| Crystal | Symmetry | System | observed | Method | Remark | Result |
|---|---|---|---|---|---|---|
| Ge₂Sb₂Se₅ | P3̄m1, #164 | - | - | r2SCAN+rVV10 | - | mass density 5.81 g/cm3; E_hull (compound itself excluded from the hull) 41 meV atom⁻¹; E_coh 3.25 eV atom⁻¹ |
| HfTa3C4 | Pm-3m | - | - | DFT (r2SCAN) | - | mass density 14.02 g/cm3; E_hull (compound itself excluded from the hull) 11 meV atom⁻¹; E_coh 8.39 eV atom⁻¹; electronic DOS g(E_F) 0.27 per eV per atom |
| ZrSc₄Y | Amm2, #38 | - | - | DFT-PBEsol | - | mass density 4.07 g/cm3; E_hull (compound itself excluded from the hull) 24 meV atom⁻¹; electronic DOS g(E_F) 1.67 per eV per atom |
| K2NaInP2 | Ibam | - | - | hybrid DFT (HSE06) | - | calculated band gap E_g 1.8 eV |
| Al₃Ni₃Er₅Ge₄ | Pmmn, #59 | (151) surface, spin-restricted | - | DFT (r2SCAN) | - | surface energy γ 1.5 J m-2 |
| Mo₅Cu₄O₁₇ | P1̄, #2 | - | - | r2SCAN+U | - | net magnetic moment μ 0.0 μB per atom |
| HfCa₂O₄ | C2/m, #12 | - | - | DFT (r2SCAN) | - | calculated minimum direct band gap 3.55 eV |
| Sn₄Ni₃Th₃ | I4̄3d, #220 | - | - | r2SCAN, with independent particles | - | Im(ñ) of the film at 365 nm 2.54; refractive index n of the film at 365 nm 2.75 |
| PtPdNb₆ | Pm3̄, #200 | - | - | Eliashberg theory (on r2SCAN's linear response, with PBEsol's spin-orbit correction) | - | Sommerfeld coefficient γ (r2SCAN, SOC-corrected where applicable) 34.39 mJ/(mol K²); anisotropic Eliashberg T_c (r2SCAN, with any spin-orbit correction) 11.6 K; electron-phonon coupling strength 1.12; superconducting critical temperature T_c from the isotropic Eliashberg equations 12.0 K; r2SCAN pairing gap variation over the Fermi surface, with spin-orbit correction if any 27 %; London magnetic penetration depth of the defect-free crystal (r2SCAN plus any SOC correction) 111 nm |
| ZnSiN₂ | I4̄2d, #122 | (101) surface | - | DFT (r2SCAN) | may be polar | surface energy γ 2.9 J m-2 |
| sulvanite Cu3NbSe4 | P-43m | - | - | r2SCAN+rVV10 | - | electron Fröhlich coupling constant α 0.11; large-polaron binding energy E_p (electrons) 3.7 meV; electron large-polaron effective mass 1.071 m_e; hole Fröhlich coupling constant α 0.090; Fröhlich polaron binding energy for holes 2.9 meV; effective mass of the large hole polaron 0.760 m_e |
| IrNb | Pmma, #51 | - | IrNb (P4/mmm): volume 15.66 Å³/atom (diffraction) | DFT (r2SCAN) | - | cell volume per atom 16 Å3/atom |
| HgAg₂GeTe₄ | I4̄, #82 | - | - | hybrid DFT (HSE06) | - | cell volume per atom 32 Å3/atom |
| ordered LiMg₀.₂₅Hg₀.₇₅ | Immm, #71 | - | - | DFT (r2SCAN) | - | enthalpy of formation -0.3 eV atom⁻¹ |
| GaPr₃Se₂ | C2/m, #12 | - | - | DFT (r2SCAN) | - | bulk modulus B 64 GPa |
| AuGe₄ | Ccce, #68 | - | - | Meep, on r2SCAN | - | wire-grid ER (193 nm) 11.4 dB; wire grid polariser transmission at 193 nm 29 % |
| calcium-ferrite-type Cr₂CaO₄ | - | - | bulk modulus 183 GPa (295 K, synchrotron X-ray diffraction to 16.2 GPa) | DFT (r2SCAN) | - | bulk modulus B 195 GPa |
| Rb2NiF6 | Fm-3m | - | - | DFT (r2SCAN) | - | calculated band gap E_g 2.6 eV |
| Zr₇Sr₂O₁₆ | R3̄, #148 | - | - | PBE0 | - | cell volume per atom 13 Å3/atom |
| Ni₈P₃ | R3̄c, #167 | - | - | r2SCAN+rVV10 | - | cell volume per atom 10 Å3/atom |
| SnNi₂Y₂ | Immm, #71 | - | - | DFT-PBEsol | - | shear modulus μ 35 GPa; E 93 GPa |
| Al₄GaCuSe₈ | P4̄, #81 | - | - | DFT (r2SCAN) | - | shear modulus μ 28 GPa; E 69 GPa |
| Cu₆Ni₅ | C2/m, #12 | - | - | DFT (r2SCAN) | - | bulk modulus B 186 GPa |
| IrAsS | Pca2₁, #29 | - | - | DFT (r2SCAN) | - | calculated band gap E_g 1.7 eV |